Relaxed structures from a DFT study of interstitial Ag in Dy2O3 (Ia-3)

They can include metastable forms and reference structures, such as a clean host or a free molecule. Learned potentials proposed many of the starting structures, and made any amorphous part.

A periodic cell (AgDy32O48, charge +1), relaxed in r2SCAN with forces of up to 0.10 eV/Å left:
81
Lattice="0 0 -10.5989 0 10.5989 0 10.5989 0 0" pbc="T T T"
Dy 5.308 10.589 -10.59
O 3.806 1.367 -9.559
O 6.775 3.901 -9.574
O 1.524 6.669 -9.557
O 9.114 9.245 -9.563
O 9.558 1.523 -9.227
O 1.053 3.8 -9.229
O 6.336 6.78 -9.239
O 4.242 9.098 -9.222
O 6.676 1.056 -9.099
O 3.928 4.253 -9.106
O 9.242 6.341 -9.117
O 1.396 9.573 -9.123
Dy 5.275 2.633 -8.297
Dy 0.132 7.957 -8.308
Dy 7.587 5.165 -7.957
Dy 2.986 0.019 -7.95
Dy 8.306 0.129 -7.942
Dy 2.312 5.277 -7.947
Ag 7.955 7.94 -7.943
Dy 0.022 2.663 -7.601
Dy 5.169 7.94 -7.591
O 1.369 1.043 -6.791
O 9.221 4.241 -6.799
O 3.902 6.324 -6.774
O 6.654 9.558 -6.785
O 4.245 1.497 -6.669
O 6.34 3.774 -6.671
O 1.057 6.799 -6.677
O 9.56 9.114 -6.654
O 9.122 1.395 -6.324
O 1.492 3.93 -6.338
O 6.782 6.652 -6.332
O 3.774 9.227 -6.339
Dy 0.011 0.006 -5.284
Dy 5.285 0.011 -5.292
Dy 2.646 2.311 -5.29
Dy 7.949 2.985 -5.279
Dy 5.291 5.284 -5.287
Dy 10.589 5.309 -5.308
Dy 2.635 7.6 -5.275
Dy 7.939 8.306 -5.166
O 6.791 1.369 -4.254
O 3.802 3.923 -4.253
O 9.1 6.676 -4.242
O 1.497 9.229 -4.244
O 1.045 1.496 -3.925
O 9.56 3.807 -3.931
O 4.254 6.789 -3.928
O 6.324 9.122 -3.902
O 3.925 1.044 -3.804
O 6.67 4.244 -3.8
O 1.367 6.337 -3.807
O 9.227 9.556 -3.774
Dy 5.29 2.646 -2.987
Dy 0.021 7.948 -2.985
Dy 2.987 5.289 -2.652
Dy 8.296 5.276 -2.662
Dy 2.312 0.009 -2.646
Dy 7.6 0.022 -2.635
Dy 0.008 2.651 -2.311
Dy 5.279 7.949 -2.311
O 9.228 1.054 -1.498
O 1.373 4.254 -1.494
O 6.67 6.34 -1.522
O 3.931 9.559 -1.492
O 6.338 1.491 -1.367
O 4.253 3.802 -1.373
O 9.574 6.775 -1.396
O 1.045 9.107 -1.37
O 3.801 6.668 -1.053
O 6.798 9.221 -1.057
O 1.495 1.374 -1.045
O 9.106 3.928 -1.044
Dy 7.96 7.59 -0.129
Dy 0.007 0.014 -0.011
Dy 7.949 2.311 -0.019
Dy 2.652 2.986 -0.008
Dy 0.014 5.285 -0.007
Dy 5.287 5.291 -0.014
Dy 2.664 8.296 -0.023

A periodic cell (AgDy32O48, charge +3, atomic moments summing to 1.8 μB), relaxed in r2SCAN with forces of up to 0.17 eV/Å left:
81
Lattice="0 0 -10.5989 0 10.5989 0 10.5989 0 0" pbc="T T T"
O 3.814 1.373 -9.569
O 6.776 3.912 -9.6
O 1.525 6.665 -9.55
O 9.037 9.212 -9.446
O 9.553 1.508 -9.234
O 1.061 3.796 -9.229
O 6.47 6.867 -9.223
O 4.237 9.085 -9.248
O 6.667 1.066 -9.1
O 3.94 4.273 -9.126
O 1.391 9.586 -9.139
O 9.228 6.452 -9.035
Dy 5.268 2.645 -8.307
Dy 0.219 7.959 -8.289
Dy 2.994 0.028 -7.968
Dy 7.627 5.083 -7.972
Ag 7.959 7.943 -7.956
Dy 8.29 0.205 -7.939
Dy 2.325 5.26 -7.945
Dy 0.051 2.642 -7.605
Dy 5.099 7.927 -7.623
O 6.689 9.434 -6.877
O 1.378 1.014 -6.786
O 9.251 4.221 -6.812
O 3.927 6.299 -6.773
O 4.257 1.491 -6.682
O 6.364 3.779 -6.678
O 1.082 6.8 -6.665
O 9.447 9.02 -6.688
O 6.88 6.674 -6.465
O 3.793 9.221 -6.362
O 9.141 1.376 -6.311
O 1.505 3.914 -6.344
Dy 0.034 0.013 -5.263
Dy 5.266 0.017 -5.287
Dy 2.654 2.298 -5.304
Dy 7.969 2.981 -5.272
Dy 5.289 5.25 -5.283
Dy 0.018 5.287 -5.299
Dy 2.659 7.591 -5.264
Dy 7.941 8.274 -5.095
O 6.788 1.363 -4.286
O 3.83 3.921 -4.275
O 1.506 9.217 -4.256
O 9.103 6.651 -4.234
O 1.039 1.472 -3.935
O 9.573 3.798 -3.927
O 4.288 6.772 -3.937
O 6.314 9.126 -3.922
O 3.937 1.024 -3.827
O 6.682 4.242 -3.808
O 1.389 6.33 -3.81
O 9.236 9.538 -3.792
Dy 5.306 2.639 -3
Dy 0.043 7.933 -2.992
Dy 7.608 0.037 -2.656
Dy 3.004 5.292 -2.659
Dy 8.309 5.251 -2.657
Dy 2.314 10.593 -2.654
Dy 0.012 2.648 -2.313
Dy 5.275 7.952 -2.321
O 9.234 1.045 -1.504
O 1.381 4.262 -1.486
O 6.681 6.348 -1.521
O 3.929 9.556 -1.503
O 6.344 1.49 -1.386
O 4.279 3.815 -1.378
O 9.602 6.759 -1.39
O 1.03 9.113 -1.375
O 3.811 6.668 -1.057
O 6.814 9.235 -1.08
O 1.489 1.366 -1.039
O 9.129 3.924 -1.026
Dy 7.976 7.612 -0.218
Dy 0.029 0.037 -0.03
Dy 5.301 0.001 -0.015
Dy 7.948 2.307 -0.041
Dy 2.664 2.989 -0.009
Dy 0.053 5.27 -0.026
Dy 5.284 5.274 -0.05
Dy 2.66 8.294 -0.049

A periodic cell (AgDy32O48, charge -1), relaxed in r2SCAN with forces of up to 0.14 eV/Å left:
81
Lattice="0 0 -10.5989 0 10.5989 0 10.5989 0 0" pbc="T T T"
Dy 5.339 10.558 -10.558
O 9.25 9.212 -9.792
O 3.817 1.344 -9.55
O 6.787 3.877 -9.568
O 1.519 6.664 -9.582
O 9.582 1.515 -9.232
O 1.056 3.79 -9.246
O 9.213 6.1 -9.249
O 6.103 6.646 -9.212
O 4.259 9.107 -9.189
O 6.708 1.039 -9.107
O 3.922 4.201 -9.099
O 1.421 9.568 -9.111
Dy 5.299 2.613 -8.289
Dy 0.062 7.956 -8.341
Dy 7.555 5.234 -7.955
Dy 2.311 5.287 -7.973
Dy 2.988 0.011 -7.924
Dy 8.343 0.055 -7.944
Ag 7.956 7.938 -7.946
Dy 10.598 2.682 -7.609
Dy 5.243 7.945 -7.554
O 1.377 1.097 -6.798
O 9.188 4.255 -6.79
O 3.88 6.329 -6.787
O 4.242 1.507 -6.651
O 6.314 3.78 -6.665
O 1.042 6.79 -6.708
O 9.8 9.255 -6.69
O 6.683 9.791 -6.647
O 9.109 1.419 -6.329
O 1.481 3.954 -6.347
O 3.78 9.233 -6.316
O 6.645 6.688 -6.098
Dy 0.011 0.058 -5.276
Dy 2.646 2.337 -5.293
Dy 7.924 2.987 -5.287
Dy 5.24 5.275 -5.286
Dy 10.557 5.339 -5.34
Dy 2.616 7.609 -5.299
Dy 5.274 0.013 -5.24
Dy 7.94 8.342 -5.239
O 9.107 6.708 -4.257
O 6.798 1.376 -4.202
O 3.765 3.918 -4.21
O 1.506 9.246 -4.242
O 9.55 3.816 -3.954
O 1.087 1.532 -3.917
O 4.202 6.798 -3.921
O 6.329 9.11 -3.878
O 3.917 1.088 -3.765
O 6.651 4.242 -3.791
O 1.343 6.347 -3.817
O 9.232 9.583 -3.781
Dy 5.293 2.647 -2.96
Dy 0.011 7.972 -2.989
Dy 2.959 5.293 -2.651
Dy 8.289 5.299 -2.683
Dy 2.338 0.004 -2.647
Dy 7.608 10.598 -2.615
Dy 0.005 2.651 -2.337
Dy 5.286 7.923 -2.31
O 9.247 1.055 -1.507
O 1.381 4.21 -1.533
O 6.665 6.314 -1.516
O 3.954 9.549 -1.482
O 4.211 3.766 -1.381
O 9.567 6.787 -1.419
O 1.096 9.099 -1.377
O 6.348 1.482 -1.344
O 1.534 1.38 -1.088
O 9.099 3.921 -1.096
O 3.792 6.651 -1.056
O 6.791 9.188 -1.04
Dy 0.023 5.284 -0.057
Dy 7.953 7.555 -0.059
Dy 0.058 0.023 -0.013
Dy 7.974 2.308 -0.011
Dy 2.651 2.96 -0.005
Dy 5.285 5.24 -0.023
Dy 2.684 8.288 0

A periodic cell (AgDy32O48, charge -3), relaxed in r2SCAN with forces of up to 0.17 eV/Å left:
81
Lattice="0 0 -10.5989 0 10.5989 0 10.5989 0 0" pbc="T T T"
Dy 2.665 8.287 -10.595
Dy 5.433 10.462 -10.462
O 9.359 9.134 -9.876
O 6.781 3.874 -9.593
O 1.509 6.647 -9.585
O 3.839 1.327 -9.535
O 9.123 6.011 -9.366
O 9.581 1.501 -9.25
O 1.059 3.767 -9.257
O 4.182 9.086 -9.18
O 6.719 1.117 -9.089
O 3.902 4.176 -9.106
O 6.009 6.528 -9.122
O 1.424 9.595 -9.122
Dy 5.305 2.631 -8.287
Dy 0.037 7.926 -8.303
Dy 8.302 0.006 -7.983
Dy 2.323 5.284 -7.971
Dy 2.978 0.012 -7.924
Dy 7.59 5.262 -7.926
Ag 7.984 7.913 -7.911
Dy 10.589 2.662 -7.613
Dy 5.288 7.979 -7.6
O 1.396 1.121 -6.793
O 9.175 4.171 -6.812
O 3.881 6.304 -6.781
O 9.898 9.373 -6.784
O 1.125 6.813 -6.721
O 4.239 1.53 -6.642
O 6.312 3.79 -6.647
O 6.768 9.871 -6.535
O 1.454 3.971 -6.364
O 9.11 1.416 -6.309
O 3.796 9.25 -6.315
O 6.532 6.771 -6.009
Dy 10.451 5.446 -5.447
Dy 0.011 0.069 -5.283
Dy 2.636 2.362 -5.299
Dy 7.926 2.977 -5.285
Dy 5.23 5.281 -5.285
Dy 2.639 7.612 -5.307
Dy 7.967 8.301 -5.259
Dy 5.281 0.015 -5.233
O 6.792 1.394 -4.181
O 3.755 3.92 -4.195
O 9.083 6.721 -4.17
O 1.526 9.256 -4.243
O 9.534 3.843 -3.97
O 1.1 1.544 -3.922
O 4.182 6.791 -3.901
O 6.301 9.118 -3.873
O 3.918 1.103 -3.758
O 6.641 4.24 -3.767
O 1.327 6.359 -3.845
O 9.248 9.584 -3.793
Dy 0.015 7.971 -2.978
Dy 5.297 2.639 -2.939
Dy 2.936 5.298 -2.66
Dy 8.284 5.306 -2.659
Dy 2.358 0.003 -2.643
Dy 7.61 10.594 -2.632
Dy -0.001 2.662 -2.362
Dy 5.284 7.924 -2.317
O 9.255 1.059 -1.531
O 1.378 4.196 -1.543
O 6.649 6.316 -1.499
O 3.969 9.539 -1.46
O 4.196 3.756 -1.38
O 9.593 6.785 -1.417
O 1.118 9.106 -1.396
O 6.362 1.459 -1.329
O 1.541 1.38 -1.106
O 9.105 3.903 -1.117
O 3.772 6.641 -1.057
O 6.811 9.179 -1.117
Dy 0.016 5.285 -0.067
Dy 0.068 0.019 -0.017
Dy 7.973 2.318 -0.013
Dy 2.659 2.938 -0.002
Dy 5.285 5.228 -0.019
Dy 7.919 7.601 -0.009

A periodic cell (AgDy32O48, charge -2, atomic moments summing to 0.6 μB), relaxed in r2SCAN with forces of up to 0.13 eV/Å left:
81
Lattice="0 0 -10.5989 0 10.5989 0 10.5989 0 0" pbc="T T T"
Dy 2.673 8.286 -10.595
Dy 5.388 10.508 -10.509
O 9.301 9.174 -9.83
O 6.787 3.879 -9.578
O 1.513 6.654 -9.583
O 3.83 1.334 -9.542
O 1.058 3.779 -9.253
O 9.172 6.066 -9.305
O 9.583 1.51 -9.241
O 6.063 6.59 -9.169
O 4.217 9.095 -9.184
O 6.714 1.081 -9.097
O 3.914 4.19 -9.102
O 1.418 9.578 -9.112
Dy 5.303 2.623 -8.287
Dy 0.042 7.934 -8.324
Dy 8.326 0.035 -7.965
Dy 2.318 5.285 -7.972
Dy 2.981 0.011 -7.925
Dy 7.571 5.255 -7.934
Ag 7.956 7.94 -7.941
Dy 10.594 2.673 -7.61
Dy 5.263 7.965 -7.573
O 1.385 1.107 -6.795
O 9.183 4.215 -6.801
O 3.882 6.319 -6.786
O 6.313 3.785 -6.656
O 1.083 6.801 -6.714
O 9.838 9.307 -6.73
O 4.24 1.518 -6.645
O 6.723 9.827 -6.594
O 1.467 3.964 -6.356
O 9.109 1.417 -6.32
O 3.786 9.242 -6.314
O 6.594 6.725 -6.063
Dy 10.508 5.39 -5.39
Dy 0.01 0.063 -5.279
Dy 2.642 2.351 -5.295
Dy 7.925 2.981 -5.286
Dy 5.235 5.277 -5.288
Dy 2.627 7.61 -5.303
Dy 7.962 8.324 -5.255
Dy 5.278 0.011 -5.236
O 6.794 1.384 -4.192
O 3.76 3.919 -4.202
O 9.095 6.714 -4.214
O 1.517 9.252 -4.241
O 9.542 3.829 -3.964
O 1.096 1.537 -3.92
O 4.193 6.793 -3.913
O 6.318 9.111 -3.88
O 3.918 1.096 -3.761
O 6.645 4.239 -3.779
O 1.334 6.354 -3.83
O 9.241 9.585 -3.787
Dy 0.013 7.972 -2.982
Dy 5.293 2.642 -2.947
Dy 2.947 5.294 -2.656
Dy 8.287 5.303 -2.673
Dy 2.351 0.004 -2.643
Dy 7.61 10.594 -2.624
Dy 0.005 2.656 -2.352
Dy 5.286 7.924 -2.316
O 9.252 1.058 -1.519
O 1.38 4.202 -1.538
O 6.656 6.313 -1.509
O 3.964 9.542 -1.469
O 4.202 3.761 -1.379
O 9.578 6.787 -1.417
O 1.105 9.103 -1.385
O 6.355 1.468 -1.335
O 1.538 1.379 -1.097
O 9.103 3.913 -1.106
O 3.781 6.645 -1.058
O 6.802 9.183 -1.082
Dy 0.02 5.287 -0.063
Dy 0.063 0.02 -0.011
Dy 7.973 2.315 -0.012
Dy 2.656 2.946 -0.004
Dy 5.288 5.235 -0.02
Dy 7.934 7.573 -0.037

A periodic cell (AgDy32O48, atomic moments summing to 0.9 μB), relaxed in r2SCAN with forces of up to 0.12 eV/Å left:
81
Lattice="0 0 -10.5989 0 10.5989 0 10.5989 0 0" pbc="T T T"
Dy 5.324 10.572 -10.573
O 9.179 9.242 -9.664
O 3.812 1.354 -9.555
O 6.782 3.891 -9.569
O 1.523 6.667 -9.569
O 9.569 1.521 -9.229
O 1.055 3.795 -9.238
O 9.244 6.232 -9.18
O 6.233 6.716 -9.243
O 4.247 9.101 -9.205
O 6.692 1.05 -9.102
O 3.927 4.231 -9.104
O 1.405 9.569 -9.115
Dy 5.286 2.624 -8.293
Dy 0.096 7.95 -8.323
Dy 7.574 5.201 -7.95
Dy 2.313 5.281 -7.96
Dy 2.986 0.016 -7.937
Dy 8.323 0.094 -7.947
Ag 7.953 7.943 -7.944
Dy 0.012 2.672 -7.604
Dy 5.205 7.947 -7.574
O 1.372 1.066 -6.793
O 9.205 4.246 -6.796
O 3.893 6.328 -6.783
O 4.243 1.502 -6.659
O 6.328 3.775 -6.668
O 1.052 6.795 -6.692
O 9.665 9.182 -6.655
O 6.654 9.663 -6.718
O 9.115 1.406 -6.329
O 1.486 3.943 -6.342
O 3.776 9.229 -6.329
O 6.717 6.654 -6.232
Dy 0.012 0.03 -5.281
Dy 5.28 0.012 -5.268
Dy 2.646 2.324 -5.292
Dy 7.937 2.986 -5.282
Dy 5.267 5.28 -5.287
Dy 10.573 5.324 -5.324
Dy 2.626 7.604 -5.287
Dy 7.946 8.322 -5.201
O 6.793 1.371 -4.232
O 3.784 3.92 -4.232
O 9.101 6.692 -4.246
O 1.502 9.237 -4.243
O 1.066 1.513 -3.92
O 9.555 3.812 -3.943
O 4.232 6.793 -3.926
O 6.328 9.115 -3.893
O 3.919 1.066 -3.785
O 6.659 4.242 -3.796
O 1.355 6.343 -3.812
O 9.23 9.569 -3.776
Dy 5.292 2.646 -2.973
Dy 0.016 7.96 -2.986
Dy 2.973 5.291 -2.653
Dy 8.293 5.286 -2.672
Dy 2.325 0.006 -2.646
Dy 7.604 0.011 -2.625
Dy 0.007 2.652 -2.325
Dy 5.282 7.936 -2.312
O 9.238 1.055 -1.503
O 1.379 4.231 -1.514
O 6.668 6.327 -1.522
O 3.943 9.554 -1.486
O 6.343 1.486 -1.355
O 4.232 3.785 -1.379
O 9.569 6.781 -1.405
O 1.067 9.103 -1.372
O 1.514 1.377 -1.066
O 9.104 3.926 -1.066
O 3.796 6.659 -1.055
O 6.796 9.205 -1.051
Dy 7.951 7.574 -0.094
Dy 0.03 0.017 -0.012
Dy 7.96 2.311 -0.016
Dy 2.652 2.972 -0.006
Dy 0.018 5.286 -0.031
Dy 5.287 5.268 -0.017
Dy 2.673 8.292 -0.012

A periodic cell (AgDy32O48, charge +2, atomic moments summing to 0.9 μB), relaxed in r2SCAN with forces of up to 0.12 eV/Å left:
81
Lattice="0 0 -10.5989 0 10.5989 0 10.5989 0 0" pbc="T T T"
Dy 5.298 10.597 -10.597
O 3.804 1.371 -9.562
O 6.757 3.885 -9.598
O 1.508 6.68 -9.537
O 9.026 9.206 -9.444
O 6.318 6.764 -9.279
O 9.553 1.511 -9.22
O 1.04 3.813 -9.223
O 4.225 9.099 -9.238
O 6.671 1.054 -9.085
O 3.918 4.257 -9.119
O 1.38 9.588 -9.126
O 9.204 6.433 -9.041
Dy 5.262 2.636 -8.303
Dy 0.174 7.986 -8.255
Dy 2.986 0.025 -7.953
Dy 7.584 5.117 -7.991
Dy 8.314 0.18 -7.905
Dy 2.313 5.272 -7.944
Ag 7.948 7.948 -7.949
Dy 0.036 2.661 -7.594
Dy 5.123 7.91 -7.642
O 6.694 9.462 -6.856
O 1.381 1.041 -6.778
O 9.226 4.244 -6.812
O 3.918 6.307 -6.771
O 4.259 1.484 -6.674
O 6.344 3.786 -6.677
O 1.073 6.797 -6.658
O 9.579 9.132 -6.618
O 6.872 6.69 -6.454
O 3.791 9.216 -6.36
O 9.14 1.412 -6.299
O 1.494 3.926 -6.335
Dy 0.027 0.021 -5.26
Dy 5.276 0.002 -5.293
Dy 2.655 2.308 -5.296
Dy 7.957 2.996 -5.273
Dy 0 5.299 -5.299
Dy 5.292 5.272 -5.283
Dy 2.646 7.604 -5.265
Dy 7.988 8.317 -5.133
O 6.79 1.363 -4.282
O 3.832 3.931 -4.282
O 9.099 6.67 -4.232
O 1.513 9.231 -4.231
O 1.067 1.512 -3.905
O 9.562 3.807 -3.922
O 4.268 6.781 -3.937
O 6.333 9.116 -3.921
O 3.942 1.023 -3.822
O 6.675 4.25 -3.805
O 1.374 6.335 -3.806
O 9.24 9.554 -3.752
Dy 5.298 2.64 -2.998
Dy 0.036 7.942 -2.975
Dy 2.986 5.284 -2.658
Dy 8.301 5.265 -2.654
Dy 2.313 0.013 -2.639
Dy 7.596 0.032 -2.645
Dy 0.001 2.656 -2.3
Dy 5.262 7.954 -2.324
O 9.223 1.048 -1.493
O 1.357 4.274 -1.476
O 6.657 6.342 -1.546
O 3.925 9.561 -1.493
O 6.336 1.49 -1.376
O 4.232 3.785 -1.393
O 9.564 6.78 -1.377
O 1.031 9.115 -1.361
O 3.785 6.665 -1.068
O 6.798 9.226 -1.066
O 1.467 1.366 -1.015
O 9.107 3.934 -1.016
Dy 7.909 7.579 -0.165
Dy 0.006 0.024 -0.015
Dy 7.94 2.301 -0.025
Dy 2.643 2.989 -0.002
Dy 0.023 5.295 -0.005
Dy 5.272 5.276 -0.038
Dy 2.652 8.292 -0.033

A periodic cell (AgDy32O48, charge -1), relaxed in r2SCAN with forces of up to 0.10 eV/Å left:
81
Lattice="0 0 -10.5989 0 10.5989 0 10.5989 0 0" pbc="T T T"
Dy 7.978 2.355 -10.572
Dy 2.653 8.308 -10.551
Dy 2.633 3.084 -10.515
O 6.78 3.972 -9.573
O 9.058 9.26 -9.58
O 3.796 1.468 -9.518
O 1.476 6.689 -9.544
O 6.359 6.858 -9.266
O 4.28 9.184 -9.265
O 9.552 1.503 -9.225
O 1.014 3.877 -9.21
O 9.213 6.386 -9.151
O 6.647 1.103 -9.113
O 3.928 4.321 -9.067
O 1.347 9.575 -9.103
Dy 5.299 2.685 -8.271
Dy 10.575 7.978 -8.296
Dy 8.234 0.023 -7.981
Dy 2.969 0.054 -7.987
Dy 7.619 5.347 -7.994
Dy 2.298 5.388 -7.923
Dy 5.296 8.012 -7.672
Dy 10.574 2.685 -7.641
O 1.342 1.111 -6.834
O 9.234 4.3 -6.82
O 3.942 6.413 -6.826
O 6.623 9.591 -6.769
O 6.385 3.822 -6.717
O 1.024 6.836 -6.685
O 9.502 9.148 -6.728
O 4.222 1.509 -6.585
O 3.774 9.241 -6.561
O 9.052 1.411 -6.402
O 1.497 3.966 -6.355
O 6.811 6.713 -6.42
Dy 2.606 2.386 -5.364
Dy 7.974 3.031 -5.351
Dy 5.309 5.331 -5.379
Dy 10.539 0.031 -5.347
Dy 0.029 5.356 -5.316
Dy 7.956 8.303 -5.344
Dy 2.779 7.748 -5.229
Dy 5.203 10.459 -5.226
O 1.232 9.124 -4.434
O 3.878 3.942 -4.33
O 9.112 6.689 -4.291
O 6.719 1.43 -4.242
O 1.027 1.448 -3.967
O 9.588 3.814 -3.948
O 6.789 4.409 -3.935
O 4.325 6.665 -3.938
O 6.513 9.105 -3.938
O 3.849 9.312 -3.931
O 1.39 6.357 -3.799
O 9.215 9.605 -3.822
Dy 10.53 7.936 -3.046
Dy 5.618 2.89 -2.921
Dy 2.277 10.195 -2.786
Dy 7.615 0.035 -2.673
Dy 3.026 5.327 -2.686
Dy 8.318 5.358 -2.658
Ag 3.184 2.004 -2.533
Dy 5.15 8.12 -2.454
Dy 0.01 2.637 -2.307
O 9.236 1.062 -1.504
O 1.39 4.277 -1.499
O 6.663 6.359 -1.532
O 6.446 1.604 -1.368
O 4.314 3.915 -1.355
O 9.524 6.825 -1.388
O 0.996 9.032 -1.376
O 3.825 9.576 -1.325
O 9.116 3.951 -1.063
O 3.764 6.722 -1.073
O 6.724 9.308 -1.088
O 1.422 1.452 -0.917
Dy 5.226 0.113 -0.075
Dy 7.895 7.675 -0.07
Dy 10.595 0.017 -0.021
Dy -0.001 5.352 -0.026
Dy 5.293 5.409 -0.015

A periodic cell (AgDy32O48, charge -2, atomic moments summing to 0.6 μB), relaxed in r2SCAN with forces of up to 0.12 eV/Å left:
81
Lattice="0 0 -10.5989 0 10.5989 0 10.5989 0 0" pbc="T T T"
Dy 7.979 2.319 -10.577
Dy 5.238 10.588 -10.573
O 3.794 1.375 -9.55
O 6.806 3.913 -9.552
O 1.535 6.617 -9.568
O 9.083 9.165 -9.404
O 9.565 1.436 -9.265
O 1.119 3.764 -9.255
O 9.272 6.308 -9.18
O 6.33 6.777 -9.246
O 4.234 9.105 -9.213
O 6.667 1.032 -9.073
O 3.951 4.224 -9.118
O 1.359 9.501 -9.123
Dy 5.319 2.657 -8.267
Dy 0.014 7.902 -8.297
Dy 2.368 5.284 -7.966
Dy 7.62 5.337 -8.029
Dy 2.991 10.591 -8.005
Dy 8.292 10.566 -7.934
Dy 0.015 2.669 -7.684
Dy 5.31 7.934 -7.66
O 1.455 1.155 -6.924
O 9.268 4.321 -6.857
O 3.966 6.351 -6.786
O 6.646 9.521 -6.775
O 4.261 1.479 -6.697
O 6.362 3.888 -6.71
O 1.101 6.783 -6.692
O 9.633 9.054 -6.637
O 9.158 1.457 -6.49
O 6.827 6.689 -6.466
O 1.528 3.953 -6.364
O 3.733 9.23 -6.356
Dy 0.352 10.501 -5.533
Dy 7.968 3.091 -5.387
Dy 2.722 2.372 -5.331
Dy 0.048 5.336 -5.308
Dy 2.658 7.566 -5.29
Dy 5.269 10.577 -5.283
Dy 5.406 5.394 -5.218
Dy 7.82 8.171 -5.239
Ag 8.538 0.309 -4.592
O 6.632 1.532 -4.551
O 9.229 6.778 -4.282
O 3.87 3.939 -4.249
O 1.482 9.186 -4.235
O 1.147 1.484 -4.031
O 9.583 3.849 -3.987
O 4.187 6.793 -3.909
O 3.941 1.048 -3.808
O 6.725 4.188 -3.811
O 1.398 6.301 -3.795
O 6.339 9.198 -3.826
Dy 5.356 2.616 -3.024
Dy 10.578 7.968 -2.863
Dy 2.991 5.259 -2.654
Dy 8.303 5.33 -2.718
Dy 2.353 10.58 -2.652
Dy 10.566 2.581 -2.402
Dy 5.354 7.854 -2.318
Dy 7.636 10.384 -2.209
O 9.191 1.163 -1.452
O 1.388 4.15 -1.547
O 9.165 9.075 -1.542
O 3.961 9.553 -1.517
O 4.275 3.754 -1.382
O 6.741 6.27 -1.435
O 9.707 6.547 -1.44
O 1.254 9.029 -1.391
O 6.347 1.445 -1.346
O 1.464 1.303 -1.098
O 9.104 3.888 -1.067
O 3.831 6.613 -1.053
O 6.565 9.069 -0.804
Dy 10.464 10.395 -0.168
Dy 8.109 7.622 -0.128
Dy 2.651 2.929 -0.049
Dy 0.031 5.197 -0.038
Dy 5.34 5.277 -0.007
Dy 2.702 8.236 -0.004

A periodic cell (AgDy32O48, charge -1), relaxed in r2SCAN with forces of up to 0.12 eV/Å left:
81
Lattice="0 0 -10.5989 0 10.5989 0 10.5989 0 0" pbc="T T T"
Dy 5.239 0.002 -10.562
Dy 7.976 2.314 -10.578
Dy 2.683 8.246 -10.579
O 6.812 3.929 -9.564
O 1.522 6.619 -9.564
O 3.788 1.379 -9.543
O 9.087 9.169 -9.408
O 9.565 1.447 -9.267
O 1.123 3.758 -9.249
O 9.261 6.307 -9.177
O 6.334 6.781 -9.236
O 4.239 9.102 -9.203
O 6.668 1.042 -9.083
O 3.952 4.241 -9.132
O 1.361 9.502 -9.109
Dy 5.312 2.652 -8.292
Dy 0.016 7.897 -8.311
Dy 2.349 5.28 -7.973
Dy 7.615 5.342 -8.024
Dy 3.004 10.588 -7.998
Dy 8.299 10.596 -7.961
Dy 0.011 2.673 -7.676
Dy 5.306 7.937 -7.645
O 1.46 1.155 -6.925
O 9.258 4.335 -6.847
O 3.948 6.336 -6.805
O 6.66 9.526 -6.797
O 4.286 1.469 -6.687
O 6.34 3.87 -6.729
O 1.089 6.796 -6.679
O 9.614 9.049 -6.644
O 9.145 1.47 -6.488
O 1.519 3.956 -6.35
O 6.806 6.675 -6.369
O 3.753 9.225 -6.336
Dy 0.374 10.48 -5.538
Dy 7.961 3.114 -5.389
Dy 2.715 2.35 -5.333
Dy 0.039 5.336 -5.301
Dy 5.316 5.307 -5.304
Dy 2.668 7.559 -5.283
Dy 7.922 8.241 -5.342
Dy 5.297 10.575 -5.277
Ag 8.584 0.355 -4.584
O 6.663 1.529 -4.488
O 3.852 3.923 -4.264
O 9.126 6.755 -4.237
O 1.493 9.171 -4.234
O 1.151 1.458 -4.038
O 9.583 3.832 -3.979
O 4.268 6.77 -3.927
O 6.391 9.063 -3.856
O 3.962 1.039 -3.799
O 6.704 4.281 -3.844
O 1.4 6.309 -3.795
Dy 5.354 2.626 -3.016
Dy 10.563 7.972 -2.848
Dy 2.994 5.259 -2.65
Dy 8.346 5.261 -2.656
Dy 2.348 10.581 -2.651
Dy 10.588 2.561 -2.398
Dy 5.287 7.91 -2.271
Dy 7.635 10.377 -2.231
O 9.188 1.156 -1.46
O 1.393 4.155 -1.547
O 6.726 6.314 -1.526
O 9.161 9.078 -1.537
O 3.947 9.556 -1.501
O 6.343 1.445 -1.35
O 4.283 3.769 -1.388
O 9.712 6.54 -1.427
O 1.243 9.03 -1.387
O 1.468 1.306 -1.102
O 9.119 3.874 -1.067
O 3.815 6.625 -1.049
O 6.555 9.083 -0.806
Dy 10.462 10.4 -0.169
Dy 2.653 2.933 -0.052
Dy 8.108 7.637 -0.137
Dy 0.039 5.192 -0.021
Dy 5.342 5.29 -0.018
